Computed values

Formula	Space group	Case	Functional	ΔEf [eV atom⁻¹]	measured
rock-salt tin(II) telluride	-	-	r2SCAN+rVV10	-0.3	formation enthalpy -61.1 kJ/mol (cubic)
Hf3Se	Cmcm	-	r2SCAN	-0.6	-
stannite SnBeCu2S4	-	-	r2SCAN	-0.6	-
Mn3GeO6	R3	-	r2SCAN	-2.0	-
LiBC4N4 (lithium tetracyanoborate)	P-43m	-	HSE06	0.0	-
NaCl-type scandium monosulfide	-	-	r2SCAN+rVV10	-2.1	formation enthalpy -413 kJ/mol (powder, 298 K, mass-loss Knudsen effusion)
CdSeO4 (cadmium selenate)	F-43m	-	r2SCAN	-0.8	CdSeO4 (phase not stated): formation enthalpy -151.3 kcal/mol (298 K)
CuBaTeF	P4/nmm	-	r2SCAN+rVV10	-2.2	-
AlAsSe3	Cmc21	-	rev-vdW-DF2	-0.5	-
MoTi4C5	R-3m	-	r2SCAN	-0.8	-
Nb3Te4	P63/m	-	r2SCAN	-0.6	-
Ba2YO4	I4/mmm	-	r2SCAN	-2.9	-
2H-niobium diselenide	P63/mmc	-	r2SCAN+rVV10	-1.0	-
BiGeTe3	P-31m	-	optB86b-vdW	-0.1	-
GaNiDy	Pnma	-	r2SCAN	-0.7	-
Hf2BN	Cmcm	-	r2SCAN	-1.4	-
NbRuSr4O8	Cmmm	-	r2SCAN	-2.8	-
Nb2ZrC2	C2/c	-	PBEsol	-0.7	-
Sm2Ru3Ge5	Ibam	-	r2SCAN+rVV10	-0.7	-
Pt3Hf3Sb4	I-43d	-	r2SCAN	-0.8	-
RbScS2	R-3m	-	r2SCAN	-2.0	-
CoSb2O3Br2	P-1	-	r2SCAN+U+rVV10	-1.2	-
RhPSe	Pbca	-	r2SCAN	-0.8	-
Zr2TaTe6	P-31m	no spin	r2SCAN	-0.8	-
epsilon-tantalum nitride	P-62m	-	r2SCAN	-1.4	TaN (hexagonal): formation enthalpy -252.5 kJ/mol
Rb4As2S5	Cm	-	r2SCANh	-1.0	-
TaNb2W2	Cmcm	-	r2SCAN	0.0	-
IrNi4	I4/mmm	-	r2SCAN	0.1	-
IrFeO4	I41md	-	r2SCAN	-1.2	-
In2PbK2O6	C2/m	-	r2SCAN	-1.6	-
V3Te	Pm-3n	-	r2SCAN+rVV10	-0.2	-
MoZr5	C2/m	-	r2SCAN	0.0	-